At the PBEsol level, trigonal ordered Cd₀.₅Zn₀.₅Se [#156] (lattice fixed to that of CdZnS₂) shows a calculated band gap E_g of 0.93 eV. When unstrained Cd0.5Zn0.5Se (alloy, F-43m) is measured, the band gap is 2.1 eV (experimental value quoted from Adachi's 2009 compilation). According to revTPSS, tetragonal TiAl₂SrO₆ [#123] (lattice fixed to that of SrAl₂HfO₆) has a calculated band gap E_g of 0.41 eV. At the WC level, orthorhombic TiZrCa₂O₆ [#38] (remark: doubtful: it relaxed to a cell whose proportions differ from the given one's by over 8%) shows a ΔE_f of -3.34 eV/atom. According to PBEsol, Sn5Ge7 [C2] (+3% biaxial strain in the (010) plane) has an atomic volume of 25.1 Å³/atom. At the MACE-MPA-0 (machine-learned potential) level, hexagonal SnW₃Se₆Te₂ [#187] (remark: doubtful: it includes the strain energy of another functional's geometry) shows a ΔE_f of -0.26 eV/atom. According to MACE-MPA-0 (machine-learned potential), SnGeO4 [P21/c] (+3% biaxial strain in the (001) plane) has an energy relative to the unstrained structure of 17.59 meV atom⁻¹ and a mean in-plane normal stress in the tension-positive convention of 7.887 GPa. At the MACE-MPA-0 (machine-learned potential) level, L12 Co₃Ti [#221] shows an atomic volume of 11.7 Å³/atom. As measured, it has a volume of 11.80 Å³/atom (diffraction). According to MACE-MPA-0 (machine-learned potential), MnP2FeO6 [R3] (remark: doubtful: it relaxed to a cell whose proportions differ from the given one's by over 8%) has an atomic volume of 18.9 Å³/atom. According to GFN1-xTB (tight binding), monoclinic MoNb₃S₅Se₃ [#8] (remark: doubtful: it relaxed to a cell whose proportions differ from the given one's by over 8%) has an atomic volume of 17.4 Å³/atom. According to PBE, NiFe [P4/nmm] (-1% biaxial strain in the (110) plane) (remark: doubtful) has a shortest Fe–neighbor distance in the first coordination shell of 2.488 Å. According to PBEsol, a sheet of SnZrS4 has a mean nearest-neighbor separation of 2.547 Å, a thickness excluding van der Waals radii of 2.932 Å, a unit-cell parameter a of 3.628 Å, a b-axis length of 6.379 Å and an average distance from the Zr site to its 6 nearest neighbors of 2.566 Å. At the PBEsol level, tetragonal Al₄NiRhIr₂ [#99] (remark: doubtful: it includes the strain energy of another functional's geometry) shows a ΔE_f of -0.89 eV/atom.